formula, symmetry, case, theory, volume [Å³ per atom], expt.
AuPd6Pt, "Fm-3m, no. 225", -, GAM, 16.3, -
Cu4CoNb, "F-43m, no. 216", -, MS-B86bl, 12.2, -
FeAgNaBr4, "P2/m, no. 10", -, SevenNet-0 (machine-learned potential), 28.1, -
tin(IV) oxide, "P1, no. 1", -, PBEsol, 26.9, SnO2 (P42/mnm): volume 11.92 Å³/atom (diffraction)
Pb2Li2Se3, "C2/m, no. 12", -, HSE06, 26.3, -
WRhPt, Imm2, -, PBEsol, 14.5, -
Al2Sn2Se3S, Fmm2, -1.5% uniaxial strain along [010], PET-OMat-S (machine-learned potential), 26.2, -
Cd3Zn2Se3STe, Cm, +2% uniaxial strain along [010], HSE06, 27.0, -